Calculated properties

When Ru (P63/mmc) is measured, the volume is 13.55 Å³/atom (diffraction). When cubic Ru in Fm3̄m, cubic is calculated with SevenNet-l3i5 (machine-learned potential), the volume is 14.0 Å³/atom.

Experimentally, Ti (Im-3m) has a volume of 17.68 Å³/atom (298 K, diffraction). When cubic Ti in Im3̄m, cubic is calculated with PBEsol, the volume is 16.5 Å³/atom.

We ran PET-OMat-S (machine-learned potential) on tetragonal NiCu₃Al₄ in P4/mmm, tetragonal ((110) plane strained biaxially by +0.75%) and found that its volume is 13.0 Å³/atom.

When monoclinic Sn₃SeTe₂ in C2/m, monoclinic (-0.8% uniaxial deformation along [010]) is calculated with r2SCAN, the volume is 30.5 Å³/atom.

We ran PBEsol on monoclinic InTl₂GaSe₄ in P2/m, monoclinic ((001) plane strained biaxially by +1%) and found that its volume is 25.3 Å³/atom.

We ran PBE on TaWO4 in Cmmm and found that its volume is 11.6 Å³/atom.

We ran LDA on tetragonal Sr₂HfTiO₆ in P4/mmm, tetragonal (at a pressure of 4 GPa) and found that its volume is 12.2 Å³/atom.

Experimentally, unstrained ScCuO2 (R-3m) has a volume of 12.75 Å³/atom (diffraction). We ran rigid-ion Morse (force field) on delafossite ScCuO₂ in R3̄m, rhombohedral (-1.2% uniaxial deformation along [0001]) and found that its volume is 12.7 Å³/atom.

When orthorhombic Co₃NiSi₈ in Cmmm, orthorhombic is calculated with PBEsol, the volume is 12.6 Å³/atom.

When WRu3O8 in Pmmm (-0.5% biaxial strain in the (001) plane) is calculated with LDA, the volume is 10.3 Å³/atom.

We ran r2SCAN on cubic Cs₄CdPb₃Br₁₂ in Im3̄m, cubic ((001) plane strained biaxially by +2.4%) and found that its volume is 41.4 Å³/atom.

We ran rev-vdW-DF2 on monoclinic ordered Sn₀.₅Ge₀.₂₅Si₀.₂₅ in Pm, monoclinic and found that its volume is 28.7 Å³/atom.

When rhombohedral ordered Ta₀.₄Nb₀.₆C in R3̄m, rhombohedral is calculated with PBEsol, the volume is 11.0 Å³/atom.

When trigonal ordered Ge₀.₇₅Sn₀.₂₅ in P3m1, trigonal is calculated with PBE, the volume is 26.9 Å³/atom.

We ran MACE-MPA-0 (machine-learned potential) on trigonal Ga₂AlAs₃ in P3m1, trigonal and found that its volume is 23.6 Å³/atom.

As measured, unstrained La2Zr2O7 (Fd-3m) has a volume of 14.26 Å³/atom (diffraction). When La₂Zr₂O₇ pyrochlore (+4.5% uniaxial deformation along [001]) is calculated with PBE, the volume is 14.9 Å³/atom.